ZrTe₃O₈ [Ia3̄, cubic] by HSEsol -> electronic permittivity 4.13
manganese(II) titanate-I by r2SCAN+U -> spin moment of Mn 4.16 μB; vs experimental value: ordered moment = 4.6 μB (for Mn, neutron diffraction)
α-germanium monotelluride by r2SCAN -> calculated band gap 0.58 eV; vs experimental value: optical gap = 0.5 eV
cesium triborate [P2₁2₁2₁, orthorhombic] by RPBE -> energy of formation -2.30 eV/atom
Heusler Cu₂MnIn by r2SCAN+rVV10 -> spin moment of Mn 3.95 μB
NbBr5 [P-1] by HSE06 -> lattice constant a 7.252 Å, lattice constant b 7.815 Å, lattice constant c 10.201 Å, cell angle α 110.03 degrees, cell angle β 90.46 degrees, cell angle γ 116.33 degrees
HgCdSBr [Cmmm, orthorhombic] by rVV10 -> lattice constant a 9.668 Å, lattice constant b 16.814 Å, lattice constant c 5.565 Å
europium [Im3̄m, cubic] by r2SCAN -> volume 43.3 Å³/atom
Zn₃In₂S₆ (zinc indium sulfide) [P3m1, trigonal] by r2SCAN -> cohesive energy 3.26 eV per atom
calomel (mercury(I) chloride) by PBE -> volume 31.5 Å³/atom; vs experimental value: volume = 27.35 Å³/atom (diffraction)
olivine-type beryllium aluminum oxide by LDA -> lattice constant a 9.329 Å, lattice constant b 5.433 Å, lattice constant c 4.391 Å; vs experimental value: a = 9.404, b = 5.476, c = 4.427 Å (diffraction, on the paper's own axes)
beta-triniobium octabromide by HSE06+D3 -> volume 24.5 Å³/atom; vs experimental value: volume = 25.64 Å³/atom (diffraction)
otavite (cadmium carbonate) by vdW-DF3-opt2 -> lattice constant a 4.971 Å, lattice constant c 16.148 Å; vs experimental value: a = 4.92, c = 16.296 Å (X-ray powder diffraction)
rhombohedral titanium(III) fluoride by OFR2 -> lattice constant a 5.186 Å, lattice constant c 13.824 Å; vs experimental value: a = 5.44, c = 13.61 Å (VF3 type)
Be₃Al₂Si₆O₁₈ beryl by rev-vdW-DF2 -> calculated band gap 5.07 eV; vs experimental value: band gap = 8.9 eV (single crystal, 300 K, estimate from VUV reflection and luminescence excitation spectra)
fcc copper by rVV10 -> longitudinal speed of sound 4.86 km/s, transverse speed of sound 2.38 km/s, Debye temperature 340 K; vs experimental value: longitudinal speed of sound = 4560 m/s, transverse speed of sound = 2.33 km/s (polycrystal), Debye temperature = 310 K (fcc, X-ray diffraction)
EuCdGeSe₄ [Ama2, orthorhombic], geometry: r2SCAN-rVV10 by r2SCANh -> calculated band gap 0.92 eV; vs experimental value: band gap = 2.25 eV
rock-salt vanadium monoxide [Fm3̄m, cubic] by r2SCAN -> spin moment of V 2.05 μB
rhodochrosite (manganese(II) carbonate) [R3̄c, rhombohedral] by r2SCAN -> calculated least direct gap 3.48 eV
ZrSiS [P4/nmm] by revPBE -> elastic constant C33 166 GPa, elastic constant C44 81.8 GPa, elastic constant C66 119 GPa
NaFeO2 [Pna21] by r2SCAN -> spin moment of Fe 3.49 μB; vs experimental value: ordered moment = 4.2 μB (β, for Fe, 290 K)
boron subphosphide [R3̄m, rhombohedral] by HSE06 -> volume 8.7 Å³/atom
mercury(II) chloride [Pnma, orthorhombic] by r2SCAN0 -> calculated least direct gap 5.28 eV; vs experimental value: band gap = 4.4 eV
Li₂WO₃(TeO₃) [P2₁/c, monoclinic] by RPBE -> energy of formation -1.75 eV/atom
cubic sodium chlorate by r2SCAN, at 300 K with vibrations -> volume 14.5 Å³/atom; vs experimental value: volume = 14.24 Å³/atom (diffraction)
rhombohedral perovskite praseodymium aluminate by RPBE -> energy of formation -2.99 eV/atom
bismuth zinc oxyborate [Pba2, orthorhombic], at the r2SCAN geometry by mBJ -> calculated band gap 3.80 eV; vs experimental value: Bi2ZnB2O7 (phase not stated): band gap = 3.03 eV
Sr5Nb4O15 [P-3c1] by HSE06+D3 -> calculated least direct gap 4.55 eV; vs experimental value: optical gap = 4.04 eV (at an unstated temperature, from the onset of diffuse reflectance, on a powder)
Ba₅(BO₃)₃F [Pnma, orthorhombic] by vdW-DF2 -> energy of formation -3.21 eV/atom
tungsten hexachloride [R3̄, rhombohedral] by B3LYP (remark: it relaxed far from the starting structure) -> calculated band gap 3.48 eV
FeSb₂O₄ [P4₂/mbc, tetragonal] by r2SCAN+U, harmonic (remark: with Born charges and ε∞ in PBEsol+U) -> highest phonon at Γ with LO-TO splitting 731 cm⁻¹
cubic silicon nitride by LDA -> lattice constant a 7.691 Å; vs experimental value: a = 7.738 Å (spinel-type high-pressure modification)